Simulation summary

TiYSc2O6 [R32] (at 10 GPa) was studied in PBE, where its volume equals 11.6 A^3/atom. ZnSnN2 [R-3m] was studied in MACE-MPA-0 (machine-learned potential), where its volume equals 11.7 A^3/atom. Within HSE06@PBE, CsTlF2 [P4/mmm] is found to have a computed minimum vertical band gap of 4.578 eV. Within LDA, GaAl3As3Sb [R3m] is found to have a computed bandgap energy of 0.28 eV. Within PW91, RhPtAl2 [P4/mmm] (-2.25% biaxial strain in the (001) plane, other dimensions held) is found to have a computed bandgap energy of 0.00 eV. Within GLLB-SC, Cs2SrV4O12 [P4/mmm] (uniaxial [001] strain of -1.5%) (remark: doubtful) is found to have a hole effective mass (harmonic mean over directions) of 3.277 m_0. W2Mo2SeS7 [Cm] (+1% equibiaxial strain in (100)) was studied in PET-OMat-S+D3(BJ) (machine-learned potential), where its volume equals 18.1 A^3/atom. YAgMg [P-62m] was studied in PBEsol, where its elastic stiffness constant C33 equals 76.12 GPa, its elastic stiffness constant C44 equals 21.85 GPa, its Hill-averaged Poisson ratio equals 0.363, its longitudinal wave speed cL in a polycrystal equals 3.821 km s⁻¹, its vt (polycrystal) equals 1.774 km s⁻¹ and its Debye temperature ΘD from the average sound velocity equals 210.3 K. 4H-SiC (initially P63mc, polymorph 1) was studied in MACE-MPA-0 (machine-learned potential), where its relative energy vs. the P3m1 polymorph equals 1.40 meV per atom. Within revPBE+D3(BJ), CaHBr [P4/nmm] (+2% equibiaxial strain in (001)) is found to have a total energy per atom referenced to zero strain of 2.519 meV per atom and a half-trace of the in-plane stress tensor (compression negative) of 1.115 GPa. Within PBE+D3(BJ), ZnO [P4/nmm] (remark: without LO-TO splitting) is found to have a maximum zone-center phonon frequency (no LO-TO splitting) of 563 cm^-1. In experiments on ZnO (P63mc), the highest zone-centre phonon is 552 cm⁻¹ (the silent B1 mode, at 10 K, by inelastic neutron scattering, on a single crystal). Within PBE+SOC, a 2D slab of SnSeTe is found to have a DOS near EF (about ±0.2 eV) of 0.352 states/eV per atom. Within PBE, CsCl-type CoSi [Pm-3m] (at 1.5 GPa) (remark: without LO-TO splitting) is found to have a maximum zone-center phonon frequency (no LO-TO splitting) of 269 cm^-1. When CoSi (B20 cubic, P213) at ambient pressure is measured, the highest zone-centre phonon is 423.4 cm⁻¹ (single crystal, 40 K, inelastic neutron scattering). Within PET-MAD-S 1.6 (machine-learned potential), MoVC2 [Pmma] (remark: without LO-TO splitting) is found to have a maximum zone-center phonon frequency (no LO-TO splitting) of 657 cm^-1. Mn6InZnN2 [P4/mmm] was studied in PBEsol, where its DOS near EF (about ±0.2 eV) equals 0.803 states/eV per atom, its spin polarisation near the Fermi level equals -23.04 % and its largest local magnetic moment (spin contribution) equals 1.199 Bohr magnetons. Measurements on Mn6InZnN2 (alloy, Pm-3m) find an ordered moment of 2.49 μB (for Mn, 10 K, neutron powder diffraction). Cs2CoSiO4 [Cmc21] (spins alternating (001) planes) was studied in PBEsol, where its magnetic moment per atom equals 0.00 μB/atom.